{"compound": "TaW5Mo6", "space_group": "#71", "system": "neutral missing molybdenum atom (v(Mo)) (next to 2 Ta and 6 W), 24-atom supercell", "method": "PBEsol", "DOS within ~0.4 eV of E_F [states/eV per atom]": 0.537}
{"compound": "EuNiGe3", "space_group": "I4mm", "method": "PBEsol", "a [Å]": 4.286, "unit-cell parameter c [Å]": 9.723, "lab value": "a = 4.338, c = 9.895 Å (powder X-ray diffraction)"}
{"compound": "Ta2NbMoCo2", "space_group": "#42", "method": "HSE06", "DOS within ~0.4 eV of E_F [states/eV per atom]": 0.634}
{"compound": "Hf2Nb3C2N3", "space_group": "C2/m", "system": "(100) surface, 4.6 Å film", "method": "PBEsol", "DOS within ~0.2 eV of E_F [states/eV per atom]": 0.827}
{"compound": "CuH3NCl", "space_group": "#199", "system": "sulfur-on-chlorine substitution (S(Cl)), 1 in every 8 substituted", "method": "r2SCAN", "average distance from the dopant atom to the nearest neighboring atom [Å]": 2.141, "volume change per atom [%]": 1.066}
{"compound": "CaMo2O4", "space_group": "#63", "system": "neutral missing molybdenum atom (v(Mo)), 42-atom supercell", "method": "r2SCAN+D3(BJ)", "DOS within ~0.4 eV of E_F [states/eV per atom]": 0.353}
{"compound": "YZrZn2", "space_group": "P4/mmm", "method": "MACE-MPA-0 (machine-learned potential)", "bulk modulus B [GPa]": 70}
{"compound": "In7GaAs7Sb", "space_group": "#8", "system": "cadmium-on-indium substitution (Cd(In)) (site 1 of 5), 1 in every 14 substituted", "method": "r2SCAN", "calculated electronic gap between occupied and empty levels [eV]": 0.000}
{"compound": "LaIrNi2", "space_group": "#160", "method": "rMS-RPBEl", "DOS within ~0.2 eV of E_F [states/eV per atom]": 0.637, "mean Fermi velocity ⟨v_F⟩ [10⁵ m/s]": 3.193}
{"compound": "Hf2SnS6", "space_group": "#162", "method": "LDA", "CBM effective mass [m_0]": 0.55}
{"compound": "Mg4Au3Cu", "space_group": "#166", "method": "r2SCAN", "DOS within ~0.2 eV of E_F [states/eV per atom]": 0.273}
{"compound": "Ba2SrPd", "space_group": "#71", "system": "cadmium-on-palladium substitution (Cd(Pd)), x_Cd = 11.1%", "method": "r2SCAN+SOC", "DOS within ~0.4 eV of E_F [states/eV per atom]": 0.846}
{"compound": "stibnite (Sb2S3)", "system": "calcium-on-antimony substitution (Ca(Sb)) (3-fold site), 1 in every 16 substituted", "method": "r2SCAN+D3(BJ)", "substitution energy E_sub [eV]": -3.30}
{"compound": "La3Ti2N6(101) surface", "space_group": "#139", "system": "thickness t = 3.9 Å", "method": "r2SCAN", "DOS within ~0.2 eV of E_F [states/eV per atom]": 0.639}
{"compound": "HfZr2Zn3(110) surface", "space_group": "#123", "system": "thickness t = 4.6 Å", "method": "AM05", "remark": "doubtful: the cell's symmetry or starting geometry may have kept it from a lower structure", "vacuum work function [eV]": 3.49}
{"compound": "Rb2ReBr6", "space_group": "Fm-3m", "method": "PBEsol", "remark": "not the ground state", "calculated band-gap energy [eV]": 0.69}
{"compound": "Be2Ge2PAs3", "space_group": "#5", "system": "boron-on-germanium substitution (B(Ge)), 1 in every 8 substituted", "method": "r2SCAN", "a [Å]": 11.87, "unit-cell edge length b [Å]": 5.283, "unit-cell parameter c [Å]": 5.280, "avg. dopant–NN distance (4 neighbors) [Å]": 2.118, "volume change per atom [%]": -3.226}
{"compound": "L21 VNi2Ga(110) surface", "system": "thickness t = 6.1 Å", "method": "r2SCAN", "vacuum work function [eV]": 4.65}
{"compound": "Mn2Pd7Sn3", "space_group": "I4/mmm", "system": "neutral Mn-on-Sn antisite (8-fold site), 24-atom cell", "method": "r2SCAN", "DOS within ~0.4 eV of E_F [states/eV per atom]": 0.416, "near-E_F spin polarization [%]": -8.89, "net spin magnetisation per cell [μB]": 22.35, "largest on-site spin moment [μB]": 4.337}
{"compound": "TiSi3C4", "space_group": "#38", "system": "vanadium-on-titanium substitution, 1 in every 6 substituted", "method": "HSE06", "substitution energy E_sub [eV]": 0.65}
{"compound": "Cd2Zn2SeTe3", "space_group": "P3m1", "system": "Sb substituting for Te (site 2 of 3), 1 in 12", "method": "r2SCAN+D3(BJ)-ATM", "remark": "doubtful: the moment doesn't fit the electron count, so bands are partly filled on this k-mesh", "calculated electronic gap between occupied and empty levels [eV]": 0.000}
{"compound": "GeS2", "space_group": "Fdd2", "system": "(100) surface, 11.9 Å film", "method": "HSE06", "remark": "doubtful: the cells may differ in a second way, such as a distortion that only some of them made, so their differences needn't come from the stated change", "electron affinity (EA) [eV]": 4.06}
{"compound": "Ba2RhNi(11-20) surface", "space_group": "#160", "system": "thickness t = 8.5 Å", "method": "r2SCAN", "vacuum work function [eV]": 2.31}
{"compound": "ScCu5Sn2", "space_group": "#123", "method": "HSE06", "DOS within ~0.4 eV of E_F [states/eV per atom]": 0.246}